{"formula": "rhombohedral antimony", "sg": "R-3m", "case": "-2% isotropic strain within the (0001) plane", "xc": "CHGNet 0.3.0 (machine-learned potential)", "strain energy [meV atom⁻¹]": 1.329, "average in-plane stress (σxx + σyy)/2 (tensile > 0) [GPa]": -0.608}
{"formula": "rhombohedral InAlSe3 (indium aluminum selenide)", "sg": "R32", "xc": "PBE", "remark": "doubtful", "elastic stiffness c44 [GPa]": 19.33, "Hill-averaged Poisson ratio": 0.337, "longitudinal acoustic velocity (polycrystalline average) [km s⁻¹]": 4.255, "polycrystalline transverse sound velocity [km s⁻¹]": 2.111, "Debye temperature ΘD from the average sound velocity [K]": 245.1}
{"formula": "monoclinic TiNb2TaO8 (titanium niobium tantalum oxide)", "sg": "Pm", "case": "-0.8% isotropic strain within the (010) plane", "xc": "r²SCAN", "atomic volume [Å3/atom]": 11.4}
{"formula": "monoclinic La4O3Se3", "sg": "P2/m", "xc": "MACE-MPA-0 (machine-learned potential)", "heat of formation [eV per atom]": -2.59}
{"formula": "trigonal Nb2W2S7Se", "sg": "P3m1", "case": "ε_[1-100] = -3%, uniaxial", "xc": "PBE+D3(BJ)", "average transverse strain [%]": 0.620}
{"formula": "ferroelectric LiTaO3", "sg": "R3c", "experiment": "a = 5.154, c = 13.783 Å (single crystal), density = 7.45 g/cm³ (3m, single crystal)", "xc": "PBEsol", "a-axis lattice constant [Å]": 5.139, "c-axis length [Å]": 13.77, "density [g cm⁻³]": 7.463, "average nearest-neighbor distance [Å]": 1.944, "minimum pair distance r_min around Ta sites [Å]": 1.922}
{"formula": "rhombohedral ZnSiN2 (zinc silicon nitride)", "sg": "R3m", "xc": "PBE", "remark": "doubtful: it includes the strain energy of another functional's geometry", "heat of formation [eV per atom]": -0.46}
{"formula": "HfS2", "sg": "P-3m1", "case": "on the lattice of HfSe2", "experiment": "unstrained HfS2 (P-3m1): highest zone-centre phonon = 336 cm⁻¹ (single crystal, Raman scattering)", "xc": "PBE+D3(BJ)", "remark": "without LO-TO splitting", "highest Γ-point phonon frequency [cm^-1]": 307}
{"formula": "Cu", "sg": "Fm-3m", "experiment": "C44 = 75.3 GPa, Poisson's ratio = 0.343 (annealed), longitudinal speed of sound = 4660 m/s (sheet, grade M-1, acoustic wave velocities), transverse speed of sound = 2325 m/s (298 K, annealed), Debye temperature = 315 K (3-layer polytype, calorimetric, Debye curve fitted where Cm = half of 3R)", "xc": "PBE", "elastic stiffness c44 [GPa]": 90.79, "Hill-averaged Poisson ratio": 0.327, "longitudinal acoustic velocity (polycrystalline average) [km s⁻¹]": 5.099, "polycrystalline transverse sound velocity [km s⁻¹]": 2.584, "Debye temperature ΘD from the average sound velocity [K]": 378.0}
{"formula": "trigonal La3Mn4Si6 (lanthanum manganese silicide)", "sg": "P-3m1", "xc": "PBE", "max. atomic spin moment ms [μB]": 2.390}
{"formula": "hexagonal Mg6SiO8", "sg": "P6_3mc", "xc": "PBEsol", "atomic volume [Å3/atom]": 13.9}
{"formula": "SbSBr (antimony sulfobromide)", "case": "sheet", "xc": "rev-vdW-DF2", "electron affinity (EA) [eV]": 5.77}
{"formula": "tetragonal CdLaScO4 (cadmium lanthanum scandium oxide)", "sg": "I4mm", "xc": "r²SCAN", "density [g cm⁻³]": 5.877, "average nearest-neighbor distance [Å]": 2.029, "a-axis lattice constant [Å]": 4.140, "c-axis length [Å]": 11.88, "average distance from the Cd site to its 5 nearest neighbors [Å]": 2.170}
{"formula": "orthorhombic Pb2SnTiO6 (lead tin titanium oxide)", "sg": "Pmm2", "xc": "PBE", "min. optical phonon freq. at Γ (imag. as negative) [cm^-1]": 46.63, "one-third of the trace of the high-frequency dielectric tensor": 5.743, "polarization-averaged long-wavelength refractive index": 2.397}
{"formula": "HfVSe2Te2", "case": "sheet, uniaxial Δa/a0 = +2% at fixed transverse dimensions, with a the shortest lattice vector", "xc": "PBEsol", "DOS near EF (about ±0.2 eV) [states/eV per atom]": 0.586, "spin polarization around the Fermi energy [%]": 74.95, "max. atomic spin moment ms [μB]": 1.480}
{"formula": "tetragonal WReO6 (tungsten rhenium oxide)", "sg": "P4/mmm", "case": "-3% isotropic strain within the (110) plane", "xc": "PBE", "(110) out-of-plane strain [%]": 2.384}
{"formula": "orthorhombic BaSrTi2O6 (BST50)", "sg": "Amm2", "case": "+0.5% isotropic strain within the (010) plane", "xc": "PBEsol", "distance from Ti to its farthest first-shell neighbor [Å]": 2.089, "(010) out-of-plane strain [%]": -0.236}
{"formula": "monoclinic NaLiIr2O4 (sodium lithium iridium oxide)", "sg": "P2/m", "xc": "SevenNet-0 (machine-learned potential)", "atomic volume [Å3/atom]": 11.0}
{"formula": "cubic Be4TeSe3", "sg": "P-43m", "xc": "PBEsol", "heat of formation [eV per atom]": -0.66}
{"formula": "orthorhombic intermetallic AgCu3In2", "sg": "Amm2", "case": "+2.4% (001) biaxial strain, out-of-plane dimension fixed", "xc": "PBEsol", "average nearest-neighbor distance [Å]": 2.690, "smallest first-neighbour distance of silver [Å]": 2.656, "distance from Ag to its farthest first-shell neighbor [Å]": 3.326}
{"formula": "zinc-blende aluminum phosphide", "xc": "LDA", "atomic volume [Å3/atom]": 20.0}
{"formula": "hexagonal WMoTe4 (tungsten molybdenum telluride)", "sg": "P-6m2", "xc": "LDA", "electron band mass [m_0]": 0.41}
{"formula": "hexagonal PbZnS2 (lead zinc sulfide)", "sg": "P-6m2", "xc": "rev-vdW-DF2", "density [g cm⁻³]": 5.067, "average nearest-neighbor distance [Å]": 2.476, "a-axis lattice constant [Å]": 3.882, "c-axis length [Å]": 16.91, "average distance from the S site to its 3 nearest neighbors [Å]": 2.476}
{"formula": "orthorhombic SiGe", "sg": "Ama2", "case": "ε_[010] = -2%, uniaxial", "xc": "PBEsol", "strain energy [meV atom⁻¹]": 2.860, "σ_uniaxial (tensile > 0) [GPa]": -2.065}
{"formula": "rhombohedral Pb3Zn2S3Se2", "sg": "R3m", "xc": "PBEsol", "calculated direct band gap [eV]": 1.012}
{"formula": "orthorhombic PdNiGe2 (palladium nickel germanide)", "sg": "Pmn2_1", "case": "-0.75% isotropic strain within the (001) plane", "xc": "PBEsol", "DOS near EF (about ±0.2 eV) [states/eV per atom]": 0.274, "strain energy [meV atom⁻¹]": 1.215, "average in-plane stress (σxx + σyy)/2 (tensile > 0) [GPa]": -1.677}
{"formula": "tetragonal intermetallic PdMn", "sg": "P4/mmm", "case": "lattice fixed to that of NiMn", "experiment": "unstrained PdMn (CuAuI type, P4/mmm): ordered moment = 4.4 μB (for Mn, 298 K, neutron diffraction)", "xc": "LDA", "DOS near EF (about ±0.2 eV) [states/eV per atom]": 0.862, "spin polarization around the Fermi energy [%]": -34.77, "max. atomic spin moment ms [μB]": 3.426}
{"formula": "orthorhombic TiSi2O6", "sg": "C222", "case": "at 3 GPa", "xc": "PET-OMAD-S (machine-learned potential)", "atomic volume [Å3/atom]": 15.3}
{"formula": "In2AsSb", "sg": "P-4m2", "xc": "PET-OMat-S (machine-learned potential)", "atomic volume [Å3/atom]": 33.0}
{"formula": "trigonal Ga2TeSe", "sg": "P-3m1", "case": "-1% isotropic strain within the (0001) plane", "experiment": "GaTe0.5Se0.5 (alloy, monoclinic, C2/m): band gap = 1.8 eV (nanostructure, photoluminescence)", "xc": "HSE06@PBE", "calculated direct band gap [eV]": 1.223}
{"formula": "monoclinic intermetallic MnFe2", "sg": "C2/m", "case": "ε_[001] = -2.4%, uniaxial", "xc": "LDA", "net magnetization [μB per atom]": 0.00}
{"formula": "InGa3Se2S2", "sg": "P3m1", "case": "at 3 GPa", "xc": "PBE+D3(BJ)", "calculated direct band gap [eV]": 1.072}